Computed values

compound; space group; system; method; remark; result; expt.
Cu2TeS3; Cc; -; HSE; -; theoretical band gap 1.55 eV; -
Li-Ba-Bi compound LiBaBi; P6₃/mmc; -; HSE; -; theoretical least direct gap 1.13 eV; -
thallium indium sulfide (TlInS₂); R3̄m; -; r²SCAN; -; energy of formation -0.70 eV per atom; -
potassium nickel chromium fluoride (KNiCrF₆); F4̄3m; -; r²SCAN; -; "largest atomic moment 2.44 μB; magnetisation 0.49 T; lead of parallel spins over the best other order 15 meV per magnetic atom"; -
vacancy-ordered double perovskite Rb₂HfCl₆; -; -; r2SCAN+rVV10; -; energy of formation -2.36 eV per atom; -
SrZn2P2; I4/mmm; -; HSE; -; theoretical band gap 0.93 eV; SrZn2P2 (P-3m1): optical gap 1.7 eV (an indirect gap, at an unstated temperature, from a diffuse-reflectance Tauc plot, on a powder)
Li-Sc-Mg-Pt compound LiScMgPt; F4̄3m; -; r²SCAN; -; volume 17.1 Å³ per atom; -
FeO; C2/c; element: Fe; PBEsol+U+V; -; "mean U by linear response 6.70 eV; mean V to the ligands by linear response 0.80 eV; d share of the valence-band top by PBEsol+U+V 35 %"; -
manganese titanium ruthenium oxide (Mn₂TiRuO₆); R3; -; r2SCAN+U; -; lead of parallel spins over the best other order 24 meV per magnetic atom; -
F1 Gd1 O5 Th2; P3̄m1; -; r²SCAN; the magnetic order is undecided; net moment 0.78 μB per atom; -
Ba2Mn2CuAlP4; Pccm; transition: Néel; r2SCAN fit to orders, Monte Carlo; -; Néel temperature by the fit to orders 244 K; -
Br6 Po1 Rb2; Fm3̄m; -; r2SCAN+rVV10; -; theoretical band gap 2.69 eV; -
Yb-Pd-Ga compound YbPdGa₂; Cmcm; -; r²SCAN; -; bulk modulus 90 GPa; -
La2SnTe3; P42/nmc; -; r2SCAN+rVV10; -; theoretical band gap 0.10 eV; -
copper iridium sulfide (CuIrS₄); P2₁/c; -; r²SCAN; -; energy of formation -0.34 eV per atom; -
SiB2O5; C2; -; GGA-PBE; -; theoretical least direct gap 6.34 eV; -